First-principles data

1. tetragonal Ba2O6TiZr (space group #123): DFT (PBE) formation energy from the elements -3.2 eV per atom
2. orthorhombic PVZr (space group #62), -1.5% biaxial strain in the (100) plane: DFT (PBEsol) mean atomic volume 15 Å³ per atom [experimental value: unstrained PVZr (Pnma): volume = 15.39 Å³/atom (diffraction)]
3. tetragonal P2ScY (space group #123): DFT-LDA lowest zone-centre optic mode frequency (negative when imaginary) 136.0 cm⁻¹
4. VWO5 (space group Pmc21): DFT (PBEsol) D(E) averaged from about 0.4 eV below to about 0.4 eV above EF 0.338 states/eV per atom